Simulation summary

PET-MAD run on Ba5Pd4As4 [Immm], temperature: 1200 finished: difference between the largest and the smallest expansion along the cell's axes, from 300 K to 1200 K, in dynamics under a universal potential = 8.3 10⁻⁶/K
r²SCAN+rVV10 run on Bi1 Ni1 Ti1 [F-43m], (110) surface finished: surface energy = 1.1 J/m²
HSE run on Ba2 P2 Zn1 [Ibam] finished: computed least direct gap = 1.39 eV
GGA-PBEsol run on Cu2Be [I4/mmm] finished: density = 7.49 g/cm³, states at Fermi level = 0.25 per eV per atom
r²SCAN run on GaN: the GaN(10−10) surface with 1 Mg and 1 O added, structure 3e9b0d finished: energy from the start = -1.27 eV
r²SCAN run on Al3 Ga1 O6 [Cm] finished: density = 4.26 g/cm³, energy above competing phases = 16 meV/atom, cohesive energy = 6.05 eV/atom
RPBE run on Co1 Gd3 Ni1 [C2/m], (001) surface finished: adsorption energy of H by RPBE = -0.66 eV, adsorption energy of N by RPBE = -1.43 eV, adsorption energy of H less that of N by RPBE = 0.77 eV
VASP (PBEsol with hybrid band edges) run on 4H-SiC, doped with 10^18.65 cm⁻³ Al, grown at 1700 °C with anion share 1 finished: log10 of the holes per cm³ = 16.36, log10 of the compensating charge per cm³ = 14.53, supersaturation = -0.687 eV
r²SCAN run on Nd1 O5 Si1 Tm1 [P21/c] finished: volume = 13 Å³ per atom
r²SCAN run on Ca2 Li2 O3 [R-3m] (remark: no self-trapped carrier was found) finished: electron self-trapping energy = 0.00 eV
r²SCAN+rVV10 run on Ge3 Pt1 Th1 [I4mm] finished: computed band gap = 0.0 eV
RPBE run on C2 Ta1 Zr1 [R-3m], (10-14) surface finished: adsorption energy of C by RPBE = 3.18 eV
r²SCAN run on half-Heusler YAuPb finished: density = 10.43 g/cm³, energy above competing phases = -97 meV/atom, cohesive energy = 4.28 eV/atom, states at Fermi level = 0.03 per eV per atom
Quantum ESPRESSO (B86bPBE-XDM) run on CHFClI system finished: lattice energy = 43.4 kJ/mol, molar volume = 63.2 cm³/mol, density = 3.08 g/cm³
GGA-PBE run on Ni Σ5(100) twist GB + B + Bi finished: segregation energy = -1.40 eV per solute, embrittling potency = 0.593 eV per solute, segregation energy of the least bound solute = -1.07 eV
r²SCAN run on fluorite cadmium fluoride finished: density = 6.39 g/cm³, energy above competing phases = -860 meV/atom, cohesive energy = 3.44 eV/atom [observed: density 6.33 g/cm³ (298 K), cohesive energy 229.8 kcal/mol, or 3.322 eV per atom]
r²SCAN run on La2 Pb1 Ru2 [Cmmm] finished: volume = 26 Å³ per atom
GGA-PBE run on Al (aluminum) [Fm-3m], (110) surface finished: surface energy = 1.0 J/m² [observed: Al (Fm-3m): mean surface energy 1.14 J/m² (in ultra high vacuum or helium)]
CCSD(T) embedded in MP2 run on SiH3AsH2 on a Ge–Ge dimer of Ge(100) finished: binding energy of the intact molecule = 0.795 eV, barrier to moving the hydrogen = 0.519 eV, binding energy of the split molecule = 2.42 eV, energy released on splitting = 1.62 eV
HSE run on Tl2AlF5 [P4/mmm] finished: computed least direct gap = 5.08 eV
r²SCAN+rVV10 run on Pb3 Te4 [R-3m] finished: volume = 34 Å³ per atom
PET-MAD, on a structure that it relaxed and DFT didn't run on Co2 Ge2 La1 [I4/mmm], (001) surface finished: adsorption energy of O by a learned potential, which relaxed the structure = -0.63 eV, adsorption energy of OH by a learned potential, which relaxed the structure = -1.16 eV, adsorption energy of O less that of OH by a learned potential, which relaxed the structure = 0.54 eV
VASP (PBEsol with hybrid band edges) run on WSe2 doped to 10^19.9 cm⁻³ with niobium and grown at 500 °C with the anion chemical potential a fraction 0.6 of the way from the anion-poor to the anion-rich limit (remark: in holes, at the solubility limit) finished: log10 of the doping limit per cm³ = 19.84
VASP (LDA) run on recoiling cadmium atom in +0.2%-strained AlP finished: displacement threshold = 9.15 eV, least electron energy that displaces = 349 keV, energy of the Frenkel pair = 4.79 eV, barrier against return = 0.385 eV
VASP (PBE, rigid bands) run on CCH|Si4|Cl with 20×10¹² holes per cm² finished: Stark shift of the gap = -62 meV, capacitance-equivalent thickness = 2.03 nm
r²SCAN run on LuYO2Br2 [Pmma] finished: volume = 21 Å³ per atom
r²SCAN+rVV10 run on Zn(OH)2 (zinc hydroxide) [Cmc21] finished: net magnetic moment = 0.0 μB per atom
GGA-PBE run on Ca1 Lu3 N2 O2 [R-3m] finished: net magnetic moment = 0.0 μB per atom
r²SCAN run on Ga3 La1 Pd2 [P6/mmm] finished: volume = 18 Å³ per atom [observed: volume 18.29 Å³/atom (diffraction)]
r²SCAN+rVV10 run on Bi2O2Se [I4/mmm] finished: formation energy = -1.1 eV per atom [observed: formation enthalpy -438 kJ/mol (give or take 0.035, at 298 K, from decomposition pressures)]
GGA-PBE run on LaNi2 [P6/mmm], (10-11) surface, no spin finished: work function = 3.2 eV
r²SCAN+rVV10 run on LaPdBi [P63/mmc], (10-12) surface finished: work function = 3.5 eV